At the HSE06 hybrid DFT level, CdPtSn2O6 (Cmmm) (+0.75% [001] uniaxial strain) shows a volume of 13 A^3/atom. At the HSE06 hybrid DFT level, GdInAl3 (I4mm) (remark: not the ground state) shows a volume of 22 A^3/atom. At the DFT (PBEsol) level, Mo8NbW (P-1) (at the lattice parameters of Mo8CrW) shows a lowest optical phonon frequency at Γ (imaginary shown as negative) of 153.4 cm^-1. According to AM05, TiTa3Nb2C6 (P3m1) has a density of electronic states g(E) within roughly 0.4 eV on either side of the Fermi level of 0.321 states/eV per atom. As measured, unstrained Fe3Ge (Pm-3m) has an ordered moment of 2.2 μB (for Fe, by magnetisation measurements). According to optB88-vdW, Fe3Ge (Fm-3m) (+2.4% [111] uniaxial strain) has a density of electronic states g(E) within roughly 0.2 eV on either side of the Fermi level of 0.816 states/eV per atom, an average Fermi velocity of 2.661 10⁵ m/s, a spin polarization P close to the Fermi level of -22.67 %, a maximum site-projected spin moment of 2.533 μ_B, an E_strain of 5.775 meV/atom and a uniaxial stress (tension positive) of 6.369 GPa. At the r2SCAN meta-GGA level, Mg3La3Cu2AuZn3 (Imm2) shows a volume of 22 A^3/atom. According to r2SCAN meta-GGA, Ti2PtRuSi2 (Pmn2_1) has a formation energy from the elements of -1.0 eV/atom. According to r2SCAN+D3(BJ), SbSe2S3F (P1) has a volume of 25 A^3/atom.